| Compound | Space group | Case | Theory | Calculated bandgap [eV] | measured |
|---|---|---|---|---|---|
| Bi3SbTe6 | R-3m, #166 | 17% unlike-species pairs, R-3m ordering | HSE06 hybrid DFT | 0.69 | - |
| TlI-type tin monosulfide | - | - | GW (G0W0 from r²SCAN) | 0.79 | SnS (Pnma): band gap 1.01 eV (powder, diffuse reflectance spectroscopy) |
| Pt7Ni4 | P-1 | +2% biaxial strain in the (010) plane, other dimensions held | GGA-PBEsol | 0.00 | - |
| Sn2MnMgO6 | R3, #146 | - | HSE06 hybrid DFT | 2.40 | - |
| NaAlS2 | R3m | - | TASK | 4.10 | - |
| ZnAu2SiSe4 | Pmn21, #31 | uniaxial strain ε = -1% along [001] | r2SCAN meta-GGA | 1.26 | - |
| PbSnGe4Si10 | Amm2, #38 | under biaxial strain of +0.75% in the (010) plane | HSE06 hybrid DFT | 0.91 | - |
| GeSeTe | - | two-dimensional structure, -0.5% in-plane biaxial strain | GGA-PBEsol | 0.00 | - |
| InBAsSb | P4/mmm, #123 | - | GGA-PBEsol | 0.00 | - |
| SnGaBa2As | P21/m, #11 | - | ωB97X | 4.22 | - |
| C7H5NO5 | P-1, #2 | - | HSE06+D3 | 3.61 | - |
| PbW3 | Pm-3n, #223 | +1.5% (111) biaxial strain, out-of-plane dimension fixed | GGA-PBEsol | 0.00 | - |